Computed values

Crystal & Symmetry & System & experiment & Theory & Remark & Result \\
\hline
2H-molybdenum disulphide & - & - & - & HSEsol & - & computed largest Eg near the Fermi energy 1.308 eV; computed highest occupied to lowest unoccupied eigenvalue gap 1.308 eV \\
ordered Na0.5Li1.5S & #227 & neutral interstitial sulfur, calculated in a cell of 24 atoms & - & PBE0 & - & computed largest Eg near the Fermi energy 2.202 eV; computed highest occupied to lowest unoccupied eigenvalue gap 0.000 eV; net spin magnetization integrated over the cell 2 μB; largest local spin magnetic moment μ_spin 0.406 μB \\
Rb4Pd3Ni3S8 & C2 & Cr substituting for Ni (site 3 of 3), 1 in 6 & - & PBE0 & - & computed largest Eg near the Fermi energy 2.579 eV; computed highest occupied to lowest unoccupied eigenvalue gap 2.579 eV; net spin magnetization integrated over the cell 4 μB; largest local spin magnetic moment μ_spin 3.306 μB \\
Ga5AlP6 & #156 & neutral gallium vacancy (site 1 of 5), calculated in a cell of 48 atoms & - & rSCAN & doubtful: the moment doesn't fit the electron count, so bands are partly filled on this k-mesh & computed largest Eg near the Fermi energy 1.261 eV; computed highest occupied to lowest unoccupied eigenvalue gap 0.000 eV \\
Mg4S2SeTe & #156 & neutral tellurium vacancy, calculated in a cell of 32 atoms & - & GGA-PBE & - & computed largest Eg near the Fermi energy 1.205 eV; computed highest occupied to lowest unoccupied eigenvalue gap 1.205 eV \\
N-phase sodium niobate & - & - & NaNbO3 (Pbcm): optical gap = 3.5 eV (at an unstated temperature, by electron energy-loss spectroscopy, on a polycrystal) & HSE & - & computed largest Eg near the Fermi energy 4.083 eV; computed highest occupied to lowest unoccupied eigenvalue gap 4.083 eV \\
GeSi4 & Cm & P substituting for Si (site 6 of 8), 1 in 24 & Si0.8Ge0.2 (alloy, amorphous): optical gap = 1.62 eV (film, hydrogenated (a-Si1-xGex:H), glow discharge) & LDA & - & computed largest Eg near the Fermi energy 0.555 eV; computed highest occupied to lowest unoccupied eigenvalue gap 0.000 eV \\
ordered Sc0.75Al0.25N & #12 & neutral nitrogen vacancy (next to 1 Al and 5 Sc), calculated in a cell of 32 atoms & - & r²SCAN & - & computed largest Eg near the Fermi energy 0.548 eV; computed highest occupied to lowest unoccupied eigenvalue gap 0.000 eV \\
GaAl3N4 & Pm & O substituting for N (site 2 of 4), 1 in 16 & GaAl3N4 (alloy, P63mc): band gap = 5.2 eV (film, doped, 295 K, photoluminescence) & mBJ & - & computed largest Eg near the Fermi energy 3.032 eV; computed highest occupied to lowest unoccupied eigenvalue gap 0.746 eV \\
SrCaTi2O6 & I-42m & Ba substituting for Sr, 1 in 4 & - & GGA-PBEsol & - & computed largest Eg near the Fermi energy 2.079 eV; computed highest occupied to lowest unoccupied eigenvalue gap 2.079 eV \\
Cs2PtF6 (cesium hexafluoroplatinate(IV)) & #225 & - & - & B3LYP & - & computed largest Eg near the Fermi energy 5.218 eV; computed highest occupied to lowest unoccupied eigenvalue gap 5.218 eV \\
Ge3Si & Cm & - & - & HSEsol & - & computed largest Eg near the Fermi energy 0.828 eV; computed highest occupied to lowest unoccupied eigenvalue gap 0.828 eV \\
V2MoO8 & - & tin-for-vanadium substitution (site 2 of 2) in a sheet, 1-in-6 replacement & - & HSE & doubtful & computed largest Eg near the Fermi energy 2.798 eV \\
PbSnF4 (lead tin fluoride) & #20 & - & PbSnF4 (fluorite, Fm-3m): band gap = 3.5 eV (quenched to room temperature) & HSE & - & computed largest Eg near the Fermi energy 4.229 eV; computed highest occupied to lowest unoccupied eigenvalue gap 4.229 eV \\
ordered Si0.75Ge0.25O2 & #1 & - & - & BLYP+D3(BJ) & - & computed largest Eg near the Fermi energy 4.927 eV; computed highest occupied to lowest unoccupied eigenvalue gap 4.927 eV \\
ordered Ge0.125Si0.875 & #6 & gallium-for-germanium substitution, 1-in-4 replacement & - & rSCAN & - & computed largest Eg near the Fermi energy 0.331 eV; computed highest occupied to lowest unoccupied eigenvalue gap 0.000 eV \\
Mg5ZnO6 & #8 & - & - & PBE0@PBE & - & computed largest Eg near the Fermi energy 5.215 eV; computed highest occupied to lowest unoccupied eigenvalue gap 5.215 eV \\
ZrGeO4 & I41/a & neutral O vacancy, 24-atom cell & - & LDA & - & computed largest Eg near the Fermi energy 2.441 eV; computed highest occupied to lowest unoccupied eigenvalue gap 2.441 eV \\
B-type scandia & - & nitrogen-for-oxygen substitution (site 2 of 5), 1-in-18 replacement & undoped Sc2O3 (Ia-3): band gap = 6.0 eV (approximate) & PBE0+D3(BJ)-ATM & doubtful & computed largest Eg near the Fermi energy 3.202 eV \\
Mg2ZnO3 & Immm & As substituting for O (site 1 of 2), 16.7% As & - & HSE03 & - & computed largest Eg near the Fermi energy 0.605 eV; computed highest occupied to lowest unoccupied eigenvalue gap 0.421 eV; net spin magnetization integrated over the cell 1 μB; largest local spin magnetic moment μ_spin 0.347 μB \\
beta-Ge3N4 & P63/m & - & - & HSE06@PBE & - & computed largest Eg near the Fermi energy 3.611 eV; computed highest occupied to lowest unoccupied eigenvalue gap 3.611 eV \\
GaAs & Cmc21 & under +1% of biaxial strain in the (10-10) plane & GaAs (phase not stated): band gap = 1.43 eV (low-temperature grown) & AM05 & - & computed largest Eg near the Fermi energy 0.315 eV; computed highest occupied to lowest unoccupied eigenvalue gap 0.315 eV \\
Ge2SiN4 & R3m & - & - & GGA-PBEsol & - & computed largest Eg near the Fermi energy 1.900 eV; computed highest occupied to lowest unoccupied eigenvalue gap 1.900 eV \\
β-silicon nitride & - & carbon-for-nitrogen substitution (site 1 of 2), 1-in-16 replacement & undoped Si3N4 (amorphous): band gap = 5.0 eV (stoichiometric) & PBE0 & doubtful & computed largest Eg near the Fermi energy 2.690 eV; net spin magnetization integrated over the cell 1 μB \\
monoclinic hafnia & - & - & band gap = 6.0 eV (monoclinic, approximate) & RPBE & - & computed largest Eg near the Fermi energy 4.082 eV; computed highest occupied to lowest unoccupied eigenvalue gap 4.082 eV \\
WZ aluminum arsenide & - & - & AlAs (F-43m): band gap = 2.17 eV (indirect, approximate) & HSEsol & - & computed largest Eg near the Fermi energy 2.508 eV; computed highest occupied to lowest unoccupied eigenvalue gap 2.508 eV \\
Be2Al3GaO8 & #6 & neutral oxygen vacancy (site 5 of 8), calculated in a cell of 42 atoms & - & GGA-PBE & - & computed largest Eg near the Fermi energy 2.043 eV; computed highest occupied to lowest unoccupied eigenvalue gap 2.043 eV \\
Ca3SnSe4 & #47 & - & - & HSE06@PBE & - & computed largest Eg near the Fermi energy 1.615 eV; computed highest occupied to lowest unoccupied eigenvalue gap 1.615 eV \\
KAlGeO4 & #159 & vanadium-for-germanium substitution, 1-in-6 replacement & - & LDA & - & computed largest Eg near the Fermi energy 3.412 eV; computed highest occupied to lowest unoccupied eigenvalue gap 0.000 eV \\
Ge3Si3N8 & Pm & C substituting for N (site 4 of 8), 1 in 16 & - & HSE06@PBE & - & computed largest Eg near the Fermi energy 2.506 eV; computed highest occupied to lowest unoccupied eigenvalue gap 2.169 eV; net spin magnetization integrated over the cell 1 μB; largest local spin magnetic moment μ_spin 0.245 μB \\
ordered GeS0.5Te0.5 & #8 & carbon-for-germanium substitution (site 4 of 4), 1-in-16 replacement & - & GGA-PBEsol & - & computed largest Eg near the Fermi energy 0.294 eV; computed highest occupied to lowest unoccupied eigenvalue gap 0.294 eV \\
ordered Sn0.25Si0.75O2 & #71 & neutral silicon vacancy (4-fold site), calculated in a cell of 36 atoms & - & HSE & doubtful & computed largest Eg near the Fermi energy 2.096 eV; net spin magnetization integrated over the cell 4 μB \\